compound & space group & case & method & remark & result & observed \\
\hline
NaLi$_{2}$F$_{3}$ & P2$_{1}$/m, No. 11 & - & PW91 & - & electron effective mass 0.74 m_e & - \\
KScHf$_{2}$O$_{6}$ & Amm2, No. 38 & - & DFT (r2SCAN) & doubtful: it includes the strain energy of another functional's geometry & formation energy -3.45 eV/atom & - \\
Hf2VS6 & P-3m1 & - & PBE+D3(BJ) & - & formation energy -1.39 eV/atom & - \\
hcp columbium & P6$_{3}$/mmc, No. 194 & - & RPBE & - & density of states within about 0.2 eV of the Fermi level 1.435 states/eV per atom; mean Fermi velocity 4.726 10⁵ m/s & - \\
B2 MgAg & Pm-3m, No. 221 & ε_[110] = +3%, uniaxial & DFT (LDA) & - & density of states within about 0.2 eV of the Fermi level 0.268 states/eV per atom; mean Fermi velocity 12.76 10⁵ m/s; energy relative to the unstrained cell 3.475 meV/atom; uniaxial stress, positive in tension 2.971 GPa & - \\
FeCo$_{2}$O$_{4}$ spinel & - & - & PET-OMat-S (machine-learned potential) & - & volume 10.0 Å³/atom & - \\
MnFePd & I4mm & - & MACE-MPA-0 (machine-learned potential) & doubtful: it relaxed to a cell whose proportions differ from the given one's by over 8% & volume 13.8 Å³/atom & - \\
WTiSi$_{2}$ & Imm2, No. 44 & ε_[001] = +1%, uniaxial & DFT-PBE & - & calculated band gap 0.00 eV & - \\
MgHfTiO$_{5}$ & Amm2, No. 38 & - & vdW-DF & doubtful: it includes the strain energy of another functional's geometry & formation energy -3.36 eV/atom & - \\
cuprite (red copper oxide) & - & - & DFT-PBEsol & - & lattice constant a 4.232 Å; density 6.269 g/cm³; mean distance to the nearest neighbour 1.833 Å & a = 4.27 Å, density 6.1047 g/cm³ (cuprite, 299 K, X-ray density) \\
ZnMnTe2 & Pmmm & - & DFT-PBE & - & density of states within about 0.4 eV of the Fermi level 0.291 states/eV per atom; largest spin moment on one atom 3.928 μB & - \\
SnF2 & Fm-3m & on the lattice of PbF2 & HSE06@PBE & - & calculated smallest direct gap 4.532 eV & - \\
CoCu & P-6m2, No. 187 & - & PET-OMat-S (machine-learned potential) & - & formation energy 0.15 eV/atom & - \\
cubic BaTiO3 & Pm-3m & +2.4% biaxial strain in the (001) plane & DFT (r2SCAN) & - & volume 13.2 Å³/atom & unstrained BaTiO3 (Pm-3m): volume 13.61 Å³/atom (diffraction) \\
Cu$_{2}$InSb & Pmma, No. 51 & - & MACE-MPA-0 (machine-learned potential) & - & formation energy 0.00 eV/atom & - \\
TiZrO4 & R-3m & at 9 GPa & GW (G0W0@PBE) & - & calculated smallest direct gap 3.341 eV & TiZrO4 (alloy, Pbcn) at ambient pressure: band gap 3.65 eV (diffuse reflectance at room temperature) \\
Rh2AgCu3 & Pm & - & MACE-MPA-0 (machine-learned potential) & - & bulk modulus 148 GPa & - \\
Sc2GaIn3N6 & Cm & -1% biaxial strain in the (100) plane & DFT-PBEsol & - & volume 11.5 Å³/atom & - \\
GaAlBi$_{2}$ & P3m1, No. 156 & cell parameters taken from GaAlSb$_{2}$ & DFT (r2SCAN) & - & bulk modulus 67 GPa & - \\
Rb2Na4Fe2O5 & P42/mnm & - & DFT (r2SCAN) & - & magnetic moment 0.00 μB/atom & - \\
YAlN$_{2}$ & R-3m, No. 166 & - & DFT (r2SCAN) & - & volume 11.4 Å³/atom & - \\
CdZnIn$_{4}$O$_{8}$ & F-43m, No. 216 & - & DFT-PBEsol & - & lowest optical phonon at the zone centre (negative if imaginary) 76.77 cm⁻¹; birefringence (extraordinary less ordinary index) 0.000 & - \\
TiNbCN & P4/mmm, No. 123 & - & rSCAN & - & density of states within about 0.2 eV of the Fermi level 0.380 states/eV per atom; mean Fermi velocity 7.274 10⁵ m/s & - \\
H$_{4}$FePtO$_{4}$ & P2/m, No. 10 & - & rVV10 & - & formation energy -0.70 eV/atom & - \\
Fe$_{6}$GeSi & P4/mmm, No. 123 & -1% equibiaxial strain in (001) & DFT-PBE & - & strain normal to the (001) plane 1.395 % & - \\
ScSb$_{2}$S$_{4}$I & P4/mmm, No. 123 & - & DFT (r2SCAN) & - & lattice constant a 4.644 Å; lattice constant c 11.74 Å; density 3.564 g/cm³; mean distance to the nearest neighbour 2.698 Å & - \\
zinc tin nitride (ZnSnN$_{2}$) & P3m1, No. 156 & - & CHGNet 0.3.0 (machine-learned potential) & - & volume 14.1 Å³/atom & - \\
CdZn2O3 & I-4m2 & -0.75% biaxial strain in the (001) plane & DFT-PBEsol & - & strain normal to the (001) plane 1.180 % & - \\
ZrCo$_{3}$B$_{2}$ & P6/mmm, No. 191 & +2% uniaxial deformation along [11-20], cell otherwise fixed & DFT-PBE & - & calculated band gap 0.00 eV & - \\
CdHgW$_{2}$O$_{8}$ & P2, No. 3 & - & PBE0@PBE & - & calculated band gap 4.69 eV & - \\
WMoS3Se & P3m1 & - & GFN1-xTB (tight binding) & - & volume 17.8 Å³/atom & - \\
SnSi$_{2}$Ge$_{3}$ & Cc, No. 9 & - & DFT-PBE & - & volume 24.2 Å³/atom & - \\